Calculated properties

GGA-PBEsol predicts that Li_V in V2MgO4 (I41/amd) (1 of 8 replaced) has an electronic density of states near the Fermi level (within about 0.4 eV) of 0.419 states/eV per atom, a spin polarisation of the electronic states near the Fermi level of 52.46 %, a total magnetic moment per cell of 3.967 Bohr magnetons and a highest spin moment of any atom of 1.489 Bohr magnetons.

r²SCAN predicts that the (010) surface of HfTaNiSi2 (C2/m) (5.7 Å film) has a computed energy gap of 0.00 eV.

HSE gives Br_S in SnSSe (F-43m) (1 of 16 replaced) (remark: doubtful: it includes the strain energy of another functional's geometry) a substitution energy of 0.00 eV.

r²SCAN gives InBa2O4 (I4/mmm) an average volume per atom of 16.9 Å3/atom.

N12 gives a neutral H interstitial in TlTaF6 (R-3) (32-atom cell) a total magnetic moment per cell of 0.998 Bohr magnetons and a highest spin moment of any atom of 0.361 Bohr magnetons.

vdW-DF-cx gives a sheet of CdCl2 (R-3m) (1 layer thick) an EA of 4.08 eV.

GGA-PBEsol predicts that RuMgO4 (I41/a) has a magnetic moment of 0.17 Bohr magnetons per atom.

optB88-vdW predicts that a sheet of Pt2HfS6 (R-3) (thickness of 2 layers) has a VBM depth below vacuum of 6.30 eV.

vdW-DF predicts that a (010)-oriented surface of NaO3 (Imm2) (slab thickness = 8.1 Å) has an electronic density of states near the Fermi level (within about 0.2 eV) of 0.369 states/eV per atom.

r2SCAN+SOC gives a (010)-oriented surface of TaAgRb2S4 (Fddd) (slab thickness = 16.9 Å) (remark: doubtful: it includes the strain energy of another functional's geometry) a surface energy γ of 0.23 J m⁻².

HSE06+D3 gives a sheet of Ga6Te5Se (Cm) (1 layer thick) a cleavage energy of 0.18 J m⁻².

HISS gives a (10-10)-oriented surface of BiMoF6 (R-3) (slab thickness = 4.9 Å) a highest spin moment of any atom of 2.001 Bohr magnetons.

r²SCAN gives neutral V_F (site 1 of 3) in FeNa3F6 (P21/c) (calculated in a cell of 40 atoms) a maximum host-atom displacement of 0.707 Å.

HISS predicts that TaCo3 (I4/mmm) has a computed energy gap of 0.00 eV.

EAM (force field) predicts that AgFeZr4 (P4/mcc) (remark: doubtful: it relaxed to a cell whose proportions differ from the given one's by over 8%) has a lowest zone-centre optic mode frequency (negative when imaginary) of 71.80 1/cm.

HSE predicts that PtSmSi (I41md) has an electronic density of states near the Fermi level (within about 0.2 eV) of 0.683 states/eV per atom, a spin polarisation of the electronic states near the Fermi level of 33.21 % and a highest spin moment of any atom of 5.227 Bohr magnetons.

GGA-PBEsol predicts that a (110)-oriented surface of PtRh2Ir (P4/mmm) (slab thickness = 3.8 Å) has an electronic density of states near the Fermi level (within about 0.2 eV) of 1.977 states/eV per atom.

HSE predicts that the (100) surface of CsCaMnCl6 (C2) (13.8 Å film) has a highest spin moment of any atom of 3.850 Bohr magnetons.

GGA-PBEsol gives GdNiO3 (Pnma) an electronic density of states near the Fermi level (within about 0.4 eV) of 0.333 states/eV per atom, a spin polarisation of the electronic states near the Fermi level of -8.24 % and a highest spin moment of any atom of 6.856 Bohr magnetons.

HSE06+D3(BJ) predicts that neutral Te_Pt in PtTaTe5 (Cmcm) (pure-element reservoirs, 42-atom supercell) (remark: doubtful: it includes the strain energy of another functional's geometry) has a defect formation enthalpy ΔHf of 2.09 eV.

PBE0-1/3 predicts that Te_Mo (site 2 of 2) in Mo2Zn3O9 (P21/m) (1 of 4 replaced) has a computed maximum gap around the Fermi energy of 5.417 eV and a computed gap between the highest occupied and lowest unoccupied levels of 5.417 eV.

PBEsol+D3 predicts that Sr2Ca2Mg2P2BiSb (Cm) has an orientationally averaged effective hole mass (harmonic average) of 0.335 mₑ.

revTPSS gives In2BiLaO6 (Pmn21) (remark: doubtful) an orientationally averaged effective hole mass (harmonic average) of 4.580 mₑ.

PET-MAD-S 1.6 (machine-learned potential) gives Ga2BaGe2 (Cmcm) a polycrystalline shear modulus in the Voigt-Reuss-Hill approximation of 31.02 GPa, a Young's modulus E in the Hill approximation of 77.59 GPa, a Hill-averaged Poisson ratio of 0.251, a longitudinal wave velocity of the polycrystalline aggregate of 4.006 km s⁻¹, a transverse elastic wave velocity in the polycrystal of 2.311 km s⁻¹ and a Debye temperature derived from elastic moduli of 264.3 K.

EAM (force field) gives a (010)-oriented surface of AgPt (Pmmn) (slab thickness = 9.4 Å) (remark: doubtful: the cells may differ in a second way, such as a distortion that only some of them made, so their differences needn't come from the stated change) a surface energy γ of 1.53 J m⁻².

r²SCAN predicts that neutral V_O (site 1 of 2) in ZrPbSc2O6 (R3) (pure-element reservoirs, 30-atom supercell) has a defect formation enthalpy ΔHf of 6.32 eV.

DFT-LDA gives Si_As (site 2 of 3) in AlIn5N3As3 (Cm) (1 of 9 replaced) an electronic density of states near the Fermi level (within about 0.4 eV) of 0.105 states/eV per atom.

WC predicts that Mg2CaAsP (Cmmm) (remark: doubtful) has an orientationally averaged effective hole mass (harmonic average) of 0.422 mₑ.

r²SCAN gives neutral N_i in Th3N4 (R-3m) (calculated in a cell of 28 atoms) a computed maximum gap around the Fermi energy of 1.624 eV and a computed gap between the highest occupied and lowest unoccupied levels of 0.000 eV. In experiments on undoped Th3N4 (R-3m), the band gap is 1.7 eV.

vdW-DF-cx+SOC gives a (001) film of Pt2Fe3 (~9 Å slab cut parallel to {100} of the cubic parent structure, with Co occupying the outermost Fe sites) a computed energy gap of 0.00 eV.

vdW-DF3-opt1 predicts that a neutral Sb vacancy in a sheet of TiSbSe4 (36-atom cell) has a work function of 5.76 eV.

r2SCAN+rVV10 predicts that Ca2MnPd3As4 (P-4m2) has an electronic density of states near the Fermi level (within about 0.4 eV) of 0.350 states/eV per atom, a spin polarisation of the electronic states near the Fermi level of 2.00 % and a highest spin moment of any atom of 4.052 Bohr magnetons.